We ran N12 on TaW2Ga (space group Ama2) (on the lattice of TaW2Sn) and found that its N(E) within ~0.2 eV of E_F is 0.452 states/eV per atom. When FeMn₈RuTi₁₀ (space group I4/mmm, #139) is calculated with MACE-MPA-0 (machine-learned potential), the volume is 13.4 Å³ per atom. When GeHgSe₄Sr (space group Ama2, #40) is calculated with HSE06 hybrid DFT, the calculated lowest direct band-gap energy E_dir is 2.100 eV. Experimentally, it has a band gap of 2.42 eV (powder). When MgZrAu (space group P4/nmm) is calculated with r2SCAN meta-GGA, the volume is 20.1 Å³ per atom.